{"compound": "PtInGa", "space_group": "F-43m", "method": "LAK", "remark": "doubtful", "density of states N(E) averaged over approximately E_F ± 0.4 eV [states/eV per atom]": 0.319}
{"compound": "δ-tungsten mononitride", "space_group": "P-6m2", "system": "B-for-N substitution (B_{N}), 12.5% B", "method": "HSE06 hybrid DFT", "density of states N(E) averaged over approximately E_F ± 0.4 eV [states/eV per atom]": 0.375}
{"compound": "PdZrMoSe6", "space_group": "Cm", "system": "neutral B interstitial (B_{i}), 27-atom cell", "method": "optB88-vdW", "density of states N(E) averaged over approximately E_F ± 0.4 eV [states/eV per atom]": 0.316}
{"compound": "HfTi3C2As2", "space_group": "P3m1", "system": "Sc-for-Ti substitution (Sc_{Ti}) (site 1 of 3), 1 in 12", "method": "r2SCAN+SOC", "density of states N(E) averaged over approximately E_F ± 0.4 eV [states/eV per atom]": 0.519}
{"compound": "PdAl5", "space_group": "I4/mcm", "system": "neutral missing Pd atom (v_{Pd}), 48-atom cell", "method": "AM05", "density of states N(E) averaged over approximately E_F ± 0.4 eV [states/eV per atom]": 0.304}
{"compound": "CrAg3Se4", "space_group": "P-43m", "system": "Cd-for-Ag substitution (Cd_{Ag}), 16.7% Cd", "method": "PBEsol+SOC", "density of states N(E) averaged over approximately E_F ± 0.4 eV [states/eV per atom]": 0.362, "total spin magnetic moment of the cell [Bohr magnetons]": 3.057, "highest spin moment of any atom [Bohr magnetons]": 1.933, "max. abs. orbital moment on a single atom [Bohr magnetons]": 0.021}
{"compound": "Zr6CoIn2", "space_group": "P-62m", "system": "Ta substituting for Zr (13-fold site), 1 in 18", "method": "r2SCAN+SOC", "density of states N(E) averaged over approximately E_F ± 0.4 eV [states/eV per atom]": 1.037}
{"compound": "Lu4NiGa12", "space_group": "Im-3m", "system": "Hf-for-Lu substitution (Hf_{Lu}), 1 in 8", "method": "r2SCAN+rVV10", "density of states N(E) averaged over approximately E_F ± 0.4 eV [states/eV per atom]": 0.263}
{"compound": "La3NiIn5", "space_group": "P31m", "system": "neutral Ni-on-In antisite (Ni_{In}) (9-fold site), 27-atom cell", "method": "rVV10", "density of states N(E) averaged over approximately E_F ± 0.4 eV [states/eV per atom]": 0.669}
{"compound": "TiHg2Cd", "space_group": "P4/mmm", "method": "r2SCAN+D3(BJ)-ATM", "density of states N(E) averaged over approximately E_F ± 0.4 eV [states/eV per atom]": 0.576, "spin polarisation of the electronic states near the Fermi level [%]": -6.73, "highest spin moment of any atom [Bohr magnetons]": 1.375}
{"compound": "Ag3Sb", "space_group": "P63/mmc", "method": "r2SCAN meta-GGA", "density of states N(E) averaged over approximately E_F ± 0.4 eV [states/eV per atom]": 0.262, "G_Hill [GPa]": 17.87, "Hill-averaged Young's modulus [GPa]": 50.17, "elastic stiffness coefficient c11 [GPa]": 104.1, "elastic stiffness coefficient c12 [GPa]": 76.69, "elastic stiffness coefficient c13 [GPa]": 76.36}
{"compound": "yttrium monocarbide", "space_group": "C2/m", "system": "neutral missing Y atom (v_{Y}) (5-fold site), 24-atom cell", "method": "HSEsol", "density of states N(E) averaged over approximately E_F ± 0.4 eV [states/eV per atom]": 0.399}
{"compound": "LaCr2P2", "space_group": "I4/mmm", "system": "V substituting for Cr, 1 in 10", "method": "r2SCAN meta-GGA", "remark": "doubtful", "density of states N(E) averaged over approximately E_F ± 0.4 eV [states/eV per atom]": 0.747, "spin polarisation of the electronic states near the Fermi level [%]": 16.10, "total spin magnetic moment of the cell [Bohr magnetons]": 14.25, "highest spin moment of any atom [Bohr magnetons]": 2.001}
{"compound": "CaYAuGe", "space_group": "F-43m", "system": "Ga-for-Ge substitution (Ga_{Ge}), 1 in 8", "method": "AM05", "density of states N(E) averaged over approximately E_F ± 0.4 eV [states/eV per atom]": 0.339}
{"compound": "W2B", "space_group": "I4/mcm", "system": "Y substituting for W, 1 in 16", "method": "r2SCAN+SOC", "density of states N(E) averaged over approximately E_F ± 0.4 eV [states/eV per atom]": 0.454}
{"compound": "Al4Ti2C5", "space_group": "R-3m", "method": "SCAN", "density of states N(E) averaged over approximately E_F ± 0.4 eV [states/eV per atom]": 0.171}
{"compound": "BaLaGe2", "space_group": "Cmcm", "method": "MS-B86bl", "density of states N(E) averaged over approximately E_F ± 0.4 eV [states/eV per atom]": 0.662}
{"compound": "Ni5Al2Ge", "space_group": "C2/m", "system": "Zn substituting for Al, 1 in 8", "method": "DFT-LDA", "remark": "doubtful: the average over energy may be far from the value at the Fermi level itself, and can even change the other way", "density of states N(E) averaged over approximately E_F ± 0.4 eV [states/eV per atom]": 0.581}
{"compound": "Y4InSe3", "space_group": "I4/mmm", "system": "P-for-Se substitution (P_{Se}) (site 2 of 2), 1 in 15", "method": "TASK", "density of states N(E) averaged over approximately E_F ± 0.4 eV [states/eV per atom]": 0.235}
{"compound": "WMoCu2Al8", "space_group": "P312", "system": "Zn-for-Al substitution (Zn_{Al}) (next to 6 Al, 3 Cu and 3 W), 1 in 24", "method": "vdW-DF3-opt1", "density of states N(E) averaged over approximately E_F ± 0.4 eV [states/eV per atom]": 0.561}
{"compound": "1T-NbS2", "space_group": "P-3m1", "system": "O substituting for S, 1 in 18", "method": "HSE06+D3(BJ)", "density of states N(E) averaged over approximately E_F ± 0.4 eV [states/eV per atom]": 0.355}
{"compound": "TiNb5", "space_group": "C2/m", "system": "Zr-for-Ti substitution (Zr_{Ti}), 1 in 4", "method": "HSEsol", "density of states N(E) averaged over approximately E_F ± 0.4 eV [states/eV per atom]": 1.175}
{"compound": "AlB2-type molybdenum diboride", "system": "Pd-for-Mo substitution (Pd_{Mo}), 6.25% Pd", "method": "HSE12", "density of states N(E) averaged over approximately E_F ± 0.4 eV [states/eV per atom]": 0.308}
{"compound": "Ba2ScRuO6", "space_group": "Fm-3m", "method": "optPBE-vdW", "remark": "not the ground state", "density of states N(E) averaged over approximately E_F ± 0.4 eV [states/eV per atom]": 0.271, "spin polarisation of the electronic states near the Fermi level [%]": 43.33, "highest spin moment of any atom [Bohr magnetons]": 1.777, "measured": "ordered moment 2.04 μB (for Ru, 3 K, neutron powder diffraction)"}
{"compound": "L12 Ni3Fe", "space_group": "Pm-3m", "system": "Nb substituting for Fe, 1 in 8", "method": "OFR2", "density of states N(E) averaged over approximately E_F ± 0.4 eV [states/eV per atom]": 0.774, "spin polarisation of the electronic states near the Fermi level [%]": -52.61, "total spin magnetic moment of the cell [Bohr magnetons]": 34.59, "highest spin moment of any atom [Bohr magnetons]": 3.042}
{"compound": "Sc5Si3", "space_group": "P63/mcm", "system": "Ta-for-Sc substitution (Ta_{Sc}) (8-fold site), 1 in 30", "method": "HSE06 hybrid DFT", "density of states N(E) averaged over approximately E_F ± 0.4 eV [states/eV per atom]": 0.432}
{"compound": "full-Heusler MnCo2Al", "method": "optB88-vdW", "density of states N(E) averaged over approximately E_F ± 0.4 eV [states/eV per atom]": 0.684, "spin polarisation of the electronic states near the Fermi level [%]": 73.20, "highest spin moment of any atom [Bohr magnetons]": 2.582}
{"compound": "MgNi6As4", "space_group": "P-6m2", "method": "r2SCAN meta-GGA", "density of states N(E) averaged over approximately E_F ± 0.4 eV [states/eV per atom]": 0.538}
{"compound": "D022 titanium trialuminide", "method": "r2SCAN+rVV10", "density of states N(E) averaged over approximately E_F ± 0.4 eV [states/eV per atom]": 0.420}
{"compound": "L12 CrNi3", "space_group": "Pm-3m", "method": "DFT (PBEsol)", "density of states N(E) averaged over approximately E_F ± 0.4 eV [states/eV per atom]": 1.226, "spin polarisation of the electronic states near the Fermi level [%]": 66.00, "highest spin moment of any atom [Bohr magnetons]": 1.959}
{"compound": "TaNb5V2C4", "space_group": "Pm", "system": "neutral Ta-on-Nb antisite (Ta_{Nb}) (site 1 of 5), 24-atom cell", "method": "r2SCAN meta-GGA", "density of states N(E) averaged over approximately E_F ± 0.4 eV [states/eV per atom]": 0.416}
{"compound": "Hf3Zr4TiN8", "space_group": "Cm", "method": "r2SCAN meta-GGA", "density of states N(E) averaged over approximately E_F ± 0.4 eV [states/eV per atom]": 0.331}